- Ga₆AlSb₃As₄ (space group Imm2): PET-MAD-S 1.6 (machine-learned potential) compression modulus 59 GPa
- Al₂TeO₆ (space group P3̄1m), -3% (112̄0) biaxial strain: r2SCAN hole conductivity effective mass (directional harmonic mean) 0.999 m_0, energy relative to the unstrained structure 29.84 meV/atom, half-trace of the in-plane stress tensor (compression negative) -17.69 GPa
- MgCd₄SSe₄ (space group R3m): r2SCAN hole conductivity effective mass (directional harmonic mean) 0.346 m_0
- chloranil (C₆Cl₄O₂), +0.75% (001) biaxial strain: GAM hole conductivity effective mass (directional harmonic mean) 2.948 m_0
- CdFe2O4 (space group Imma), on the lattice of MgFe2O4: r2SCAN net spin moment 0.0 μ_B/atom
- Pt5Cu (space group P-6m2): PBEsol formation enthalpy 0.0 eV atom⁻¹
- Sn₆SSe₄Te (space group Cm), pressure: 4.5 GPa: GAM theoretical energy gap 0.0 eV
- VPdSi (space group Pnma): r2SCAN DOS within ~0.4 eV of EF 0.581 states/eV per atom, spin polarization P close to the Fermi level 31.47 %, max. atomic spin moment ms 1.098 μB
- delafossite ScCuO₂ (space group R3̄m): HSE03 theoretical direct band gap 3.463 eV [measured: optical gap 3.88 eV (3-layer polytype, powder, UV-vis absorption spectra)]
- TeO₂ (space group Ima2): PBEsol atomic volume 16 Å^3/atom [measured: TeO2 (P41212): volume 14.66 Å³/atom (diffraction)]
- SbSeBr (space group P3m1), P3m1 order with 12% unlike pairs: r2SCAN+D3(BJ) density ρ 5.255 g/cc, average nearest-neighbour interatomic distance 2.861 Å, a-axis lattice constant 4.067 Å, lattice constant c 24.77 Å [measured: SbSeBr (Pnma): density 5.57 g/cm³ (298 K, X-ray)]
- Sr₂Hf₂ZrO₈ (space group C2/m): r2SCAN density ρ 6.312 g/cc, average nearest-neighbour interatomic distance 2.126 Å, a-axis lattice constant 11.87 Å, cell parameter along the b axis 6.492 Å, lattice constant c 5.488 Å, conventional-cell β 110.8 °
- Co₂PdPt₄ (space group I4mm): AM05 net spin moment 0.7 μ_B/atom
- tetragonal LaVO4 (space group I41/amd), +2% uniaxial strain along [100], other dimensions held: HSE06+BSE (remark: doubtful) binding energy of the lowest Q = 0 exciton 1.140 eV, lowest optically allowed excitonic transition energy 3.916 eV, index of refraction at 589 nm (excitons included) 2.105
- PdAg₂Te (space group Cmcm): PBEsol DOS within ~0.2 eV of EF 0.132 states/eV per atom
- ZrCrGe (space group I4/mmm): MACE-MPA-0 (machine-learned potential) (remark: not the ground state) GH 66.49 GPa, E_VRH 168.2 GPa, elastic stiffness c11 145.5 GPa, elastic stiffness c12 91.99 GPa, elastic stiffness c13 86.26 GPa, elastic stiffness c33 297.9 GPa
- CrPt4Zn (space group P4/mmm): LDA (remark: not the ground state) net spin moment 0.0 μ_B/atom
- LaAlS₃ (space group R3̄c): PBEsol atomic volume 20 Å^3/atom
- B5AlN4P2 (space group R3): rSCAN hole conductivity effective mass (directional harmonic mean) 0.804 m_0
- K₃MnO₄ (space group I4̄2m): PBEsol atomic volume 18 Å^3/atom
- Hf₃C₂N (space group P3̄m1): PBEsol compression modulus 259 GPa
- SnGe (space group P2₁): r2SCAN a-axis lattice constant 6.344 Å, cell parameter along the b axis 6.393 Å, lattice constant c 7.668 Å, density ρ 6.130 g/cc, average nearest-neighbour interatomic distance 2.587 Å, conventional-cell β 90.55 °
- NiFe₃O₆ (space group Cmmm): r2SCAN+rVV10 (remark: not the ground state) DOS within ~0.2 eV of EF 0.293 states/eV per atom, spin polarization P close to the Fermi level -98.33 %, max. atomic spin moment ms 2.605 μB
- Ta5AlC2 (space group P-6m2): PET-OMAD-S (machine-learned potential) atomic volume 14 Å^3/atom